First-principles data

Task: estimate the WC result for the (101) surface of intermetallic Ru2NiAl3 (space group P4/mmm) (8.4-Å-thick slab).
Answer: electronic DOS in a window of about ±0.2 eV centered on the Fermi energy 0.651 states/eV per atom

Q: What does DFT (PBEsol) give for a Te atom occupying an As lattice site (TeAs) in In2Ga5As2Sb5 (space group Imm2) (substitution level 1/4) (remark: doubtful)?
A: The substitution energy is 0.23 eV.

Task: estimate the r2SCAN meta-GGA result for a film with its surfaces parallel to the (100) planes of ScGeO (approximately 7 Å thick, indexed in the unit cell of the ordered structure).
Answer: electronic DOS in a window of about ±0.2 eV centered on the Fermi energy 0.300 states/eV per atom

Q: What does DFT (PBEsol) give for Hf2CSe (space group R3m)?
A: The electronic DOS in a window of about ±0.4 eV centered on the Fermi energy is 0.166 states/eV per atom.

Task: estimate the HSEsol result for a sheet of PtTeSe4 (space group P-1) (2 layers).
Answer: computed Eg 0.82 eV

Q: What does r2SCAN meta-GGA give for a neutral I antisite on the Pb site (IPb) (site 2 of 2) in indium lead iodide InPb2I5 (space group Fmmm) (supercell of 32 atoms)?
A: The average outward breathing displacement of the defect's nearest neighbours is 0.073 Å and the largest displacement magnitude among host-lattice atoms is 0.529 Å.

Task: estimate the r2SCAN meta-GGA result for Sr3V2AsO7 (space group Cm) (dopants far apart).
Answer: minimum distance between the two arsenic atoms 6.239 Å

Q: What does B3LYP give for an O atom occupying a N lattice site (ON) (site 4 of 6) in scandium gallium aluminum nitride ScGa2Al3N6 (space group P3m1) (substitution level 1/18) (remark: doubtful)?
A: The net spin magnetic moment per cell is 0.500 Bohr magnetons and the maximum atom-resolved spin moment is 0.078 Bohr magnetons.

Q: What does r2SCAN+D3(BJ) give for the gallium sulfide GaS (space group C2/m)?
A: The volume per atom is 21.7 Å3/atom.
In the lab, GaS (P63/mmc) shows a volume of 21.57 Å³/atom (diffraction).

Task: estimate the rVV10 result for a Se atom occupying a Br lattice site (SeBr) in ThBrCl (space group P21/m) (substitution level 1/8).
Answer: substitution energy 0.81 eV

Q: What does DFT (PBEsol) give for a neutral F interstitial in Cs3IrF6 (space group C2/m) (30-atom cell) (remark: doubtful: differences from other cells or methods may come from unequal k-meshes, smearings or other settings)?
A: The maximum atom-resolved spin moment is 0.355 Bohr magnetons.

Q: What does r2SCAN+D3(BJ) give for the silver hafnium chloride Ag2HfCl6 (space group P-31m)?
A: The computed Eg is 2.94 eV.